DFT results

Crystal	Symmetry	System	expt.	Theory	Remark	Mean atomic volume [Å³/atom]
gallium antimonate (GaSbO4)	F-43m	-	-	PET-OMAD-S (machine-learned potential)	-	25.0
sodium fluoride (NaF)	P6_3/mmc	-	NaF (Fm-3m): volume 12.49 Å³/atom (341 K, diffraction)	PBEsol	-	15.0
Ag2HgBr2I2	P1	-0.75% biaxial strain in the (010) plane	-	GFN1-xTB (tight binding)	-	35.1
InGa6P7	R3m	at 4 GPa	-	GFN1-xTB (tight binding)	-	21.7
alpha-PbO2	Pbcn	-	volume 13.49 Å³/atom (diffraction)	LDA	doubtful: it relaxed to a cell whose proportions differ from the given one's by over 8%	13.1
SrNbO3	R-3c	-	SrNbO3 (Pnma): volume 13.07 Å³/atom (diffraction)	PBEsol	-	12.9
Al4ZnRu3	Pmmm	-	-	r²SCAN	-	13.5
YLaTe2F2	P2/m	-	-	PET-MAD-S 1.6 (machine-learned potential)	-	26.5
Ruddlesden-Popper ZrBa2O4	-	-	volume 17.16 Å³/atom (diffraction)	rVV10	-	17.4
CZTS (Cu2ZnSnS4)	P-42m	-	Cu2ZnSnS4 (I-4): volume 20.02 Å³/atom (293 K, diffraction)	rev-vdW-DF2	-	20.1
zinc-blende CdSe	F-43m	-	CdSe (P63mc): volume 28.05 Å³/atom (diffraction)	r²SCAN	-	28.8
LuAg2In	I4/mmm	-	-	OFR2	-	19.7
Pt2Nb	Immm	+1% uniaxial deformation along [010]	unstrained Pt2Nb (Immm): volume 15.60 Å³/atom (diffraction)	rMS-RPBEl	-	15.6
silica (SiO2)	P2_1/c	(001)-plane biaxial strain: -2.4%	unstrained SiO2 (P3221): volume 12.55 Å³/atom (diffraction)	PBEsol	-	14.3
Ta3NaK2O9	P-3m1	-	-	HSE06	-	12.5
Ga3InS6	R3	-	-	r²SCAN	-	19.2